Band gap: theory against experiment

LaPt5 (P6/mmm)
- expt.: 0 eV (CaCu5 type, a metal, no gap)
- calculated, PBEsol: 0.00 eV
- calculated, revPBE: 0.00 eV
- calculated, PBE+SOC: 0.00 eV
- calculated, LDA: 0.00 eV
- calculated, RPBE: 0.00 eV

Au (Fm-3m)
- expt.: 0 eV (a metal, no gap)
- calculated, PBE: 0.00 eV
- calculated, GW (G0W0 from PBE): 0.00 eV
- calculated, PBEsol: 0.00 eV
- calculated, OFR2: 0.00 eV
- calculated, HSE06: 0.00 eV

Ca2FeAlAsO3 (P4/nmm)
- expt.: 0 eV (42622 type, a metal, no gap)
- calculated, HSE06: 0.00 eV
- calculated, r2SCAN: 0.00 eV

YRh5 (P6/mmm)
- expt.: 0 eV (a metal, no gap)
- calculated, r²SCAN+rVV10: 0.00 eV
- calculated, PBE: 0.00 eV
- calculated, LDA: 0.00 eV
- calculated, r2SCAN: 0.00 eV
- calculated, PBEsol: 0.00 eV

Bi2OS2 (P4/nmm)
- expt.: 0.99 eV (optical gap, from a Tauc plot that assumes a direct transition, at an unstated temperature, by diffuse reflectance, on a powder)
- calculated, r2SCAN: 1.12 eV
- calculated, optB86b-vdW: 0.91 eV
- calculated, PBE: 0.87 eV
- calculated, GW (G0W0 from r²SCAN): 1.37 eV
- calculated, LAK: 1.40 eV

antifluorite Mg2Sn (Fm-3m)
- expt.: 0.36 eV (indirect)
- expt.: 0.33 eV (antifluorite, 0 K)
- expt.: 0.21 eV (antifluorite, 298 K)
- expt.: 0.35 eV (an indirect gap, extrapolated to 0 K)
- calculated, PBE0: 0.77 eV
- calculated, PBE: 0.00 eV
- calculated, GW (G0W0 from HSE06): 0.48 eV
- calculated, PBEsol: 0.00 eV
- calculated, mBJ: 0.15 eV

Mn3SnC (Pm-3m)
- expt.: 0 eV (a metal, no gap)
- calculated, LDA: 0.00 eV
- calculated, vdW-DF2: 0.00 eV
- calculated, PW91: 0.00 eV
- calculated, r2SCAN: 0.00 eV
- calculated, PBE: 0.00 eV

Tl3AsSe3 (R3m)
- expt.: 1.3 eV
- calculated, r2SCAN: 1.01 eV
- calculated, LDA: 0.66 eV
- calculated, HSE06: 1.27 eV
- calculated, PBEsol: 0.29 eV
- calculated, GW (G0W0 from PBE): 1.23 eV

C15 RbBi2
- expt.: 0 eV (a metal, no gap)
- calculated, optB88-vdW: 0.00 eV
- calculated, r2SCAN: 0.00 eV
- calculated, PBEsol: 0.00 eV
- calculated, PBE+SOC: 0.00 eV
- calculated, PBE: 0.00 eV

erniggliite (Tl2SnAs2S6)
- expt.: 1.68 eV (optical gap, at an unstated temperature, by diffuse reflectance)
- calculated, GW (G0W0 from PBE): 1.68 eV
- calculated, PBEsol: 0.91 eV
- calculated, r2SCAN: 1.25 eV
- calculated, LDA: 0.86 eV
- calculated, PBE: 0.98 eV

β-PdH
- expt.: 0 eV (a metal, no gap)
- calculated, r2SCAN: 0.00 eV
- calculated, PBE: 0.00 eV
- calculated, r²SCAN+rVV10: 0.00 eV
- calculated, PBEsol: 0.00 eV
- calculated, AM05: 0.00 eV

CrB-type ZrNi
- expt.: 0 eV (CrB type, a metal, no gap)
- calculated, r2SCAN: 0.00 eV
- calculated, LDA: 0.00 eV
- calculated, PBE: 0.00 eV
- calculated, PBEsol: 0.00 eV
- calculated, PW91: 0.00 eV

LaCI (C2/m)
- expt.: 0 eV (a metal, no gap)
- calculated, r2SCAN: 0.00 eV
- calculated, r²SCAN+rVV10: 0.00 eV
- calculated, PBE+D3(BJ): 0.00 eV
- calculated, HSE06: 0.00 eV
- calculated, vdW-DF-cx: 0.00 eV

α-K2Hg3Ge2S8
- expt.: 2.64 eV (powder, 298 K, diffuse reflectance)
- calculated, r²SCAN+rVV10: 1.72 eV
- calculated, r2SCAN: 1.86 eV
- calculated, HSE06: 2.33 eV

Sb2Se3 (Pnma)
- expt.: 1.2 eV (orthorhombic, 0 K, approximate)
- expt.: 1.15 eV
- expt.: 1.16 eV (indirect, optical absorption threshold)
- calculated, PBE0: 1.94 eV
- calculated, HSEsol: 1.19 eV
- calculated, HSE06: 1.23 eV
- calculated, LDA: 0.70 eV
- calculated, SCAN: 0.89 eV

Zr2Rh (I4/mcm)
- expt.: 0 eV (a metal, no gap)
- calculated, PBE: 0.00 eV
- calculated, r2SCAN: 0.00 eV
- calculated, LDA: 0.00 eV
- calculated, optB88-vdW: 0.00 eV
- calculated, PBEsol: 0.00 eV